We ran vdW-DF2 on Cu2GeSe3 (P31m) and found that its density of states within about 0.4 eV of the Fermi level is 0.642 states/eV per atom and its energy relative to the Imm2 structure is 55.14 meV/atom.
When LiIn2SbTe2 (I-4m2) (+0.75% biaxial strain in the (110) plane) is calculated with r2SCAN, the lowest optical phonon at the zone centre (negative if imaginary) is 39.53 cm⁻¹.
We ran r2SCAN on Rb2Zn2AsSb (P-6m2) and found that its formation energy is -0.52 eV/atom.
We ran r2SCAN on Ag2SO2 (Fdd2) (remark: doubtful: the cell and its end members may not have kept one structure) and found that its energy of mixing from Ag2O3 and Ag2S3 in the Fdd2 structure is 65.15 meV/atom.
When Zn2PAt (I-42d) is calculated with HSE06, the calculated smallest direct gap is 2.148 eV.
When NbAu3 (R-3m) is calculated with PBEsol, the lattice constant a is 5.819 Å, the lattice constant c is 7.108 Å, the mean distance to the nearest neighbour is 2.904 Å and the mean distance from Nb to its 12 nearest neighbours is 2.907 Å.
When Hg6SeTe5 (P3m1) is calculated with PET-OMat-S (machine-learned potential), the volume is 35.9 Å³/atom.
We ran r2SCAN on CaMgLi (I4mm) and found that its density is 1.427 g/cm³, its mean distance to the nearest neighbour is 3.164 Å, its lattice constant a is 3.785 Å, its lattice constant c is 11.59 Å and its mean distance from the Li site to its 12 nearest neighbours is 3.405 Å.
When Heusler ScPd2Sn (Fm-3m) (uniaxially strained by +1% along [001]) is calculated with rev-vdW-DF2, the volume is 18.0 Å³/atom. Experiment gives unstrained ScPd2Sn (Fm-3m) a volume of 17.19 Å³/atom (diffraction).
When Ba2FeTaO6 (Fm-3m) (fixed Ba2AlTaO6 cell) is calculated with r²SCAN+rVV10, the net magnetic moment is 0.50 μB/atom.
We ran rev-vdW-DF2 on LaNiCuGa (R3m) (+3% uniaxial strain along [1-100], other dimensions held) and found that its calculated band gap is 0.00 eV.
We ran rev-vdW-DF2 on V5Ag (P2/m) and found that its calculated band gap is 0.00 eV.